We ran GGA-PBE on tetragonal Zn2CdPSb in P4mm and found that its formation energy is 0.07 eV/atom. When hexagonal lithium indium oxide in P63/mmc is calculated with r²SCAN, the formation energy is -1.83 eV/atom. We ran DFT-LDA on rhombohedral BiAgF4 in R-3m and found that its formation energy is -2.05 eV/atom. When orthorhombic Ni5Pd4Fe2Mn in Pmm2 is calculated with SevenNet-l3i5 (machine-learned potential), the formation energy is -0.06 eV/atom. We ran PET-OMAD-S (machine-learned potential) on orthorhombic ordered Si0.5Sn0.5 in Pmm2 and found that its formation energy is 0.13 eV/atom. When Au2Cu2In3Sn in Pmm2 is calculated with SevenNet-0 (machine-learned potential), the formation energy is -0.09 eV/atom. We ran PET-OMat-S (machine-learned potential) on orthorhombic VTiGe2 in Pmm2 and found that its formation energy is -0.30 eV/atom. When HfWO4 in Pc is calculated with WC (remark: doubtful: it includes the strain energy of another functional's geometry), the formation energy is -2.61 eV/atom. When KBiHf2O6 in P4/mmm is calculated with GGA-PBEsol, the formation energy is -2.73 eV/atom. When trigonal InBP2 in P-3m1 is calculated with r²SCAN (remark: doubtful: it includes the strain energy of another functional's geometry), the formation energy is 0.31 eV/atom. We ran r²SCAN on orthorhombic PtSi in Pnma and found that its formation energy is -0.69 eV/atom. In experiments on PtSi (Pnma), the formation enthalpy is -120 kJ/mol (298.15 K). When Sr2Cu3O4Cl2 in I4/mmm is calculated with PW91 (remark: doubtful), the formation energy is -1.69 eV/atom.